Calculated properties

Calculations on Sn₄Se₅Te₃ in Pm with rev-vdW-DF2 yield a calculated energy band gap of 0.00 eV.
Calculations on SiSn in P3m1 ((0001) in-plane biaxial strain of -1.5%) with DFT-r2SCAN yield a calculated energy band gap of 0.45 eV.
With DFT (LDA), we obtain for layered perovskite KLaTiO₄ a calculated energy band gap of 2.38 eV. Experiment gives it a band gap of 4.09 eV (powder).
With BLYP, we obtain for MgCo₆Si₄Ge₂ in P3m1 a calculated energy band gap of 0.00 eV.
With GW (G0W0@PBE), we obtain for In₂Ga₂SSe₃ in P3m1 ((0001) in-plane biaxial strain of +2%) (remark: doubtful: the step to a band edge, which was taken from another method's bands, may not hold here) a calculated energy band gap of 0.24 eV.
Calculations on AuAlAsI in R3m ((0001) in-plane biaxial strain of +0.8%) with HSE06@PBE yield a calculated energy band gap of 1.65 eV.
Calculations on lead bismuth telluride (PbBi₂Te₄) in I4̄m2 (at 6 GPa) with DFT-PBEsol yield a calculated energy band gap of 0.00 eV. In experiments on PbBi2Te4 (phase not stated) at ambient pressure, the band gap is 0.2 eV (approximate).
With DFT-PBEsol, we obtain for Hf₅C₂N₃ in R3̄m a calculated energy band gap of 0.00 eV.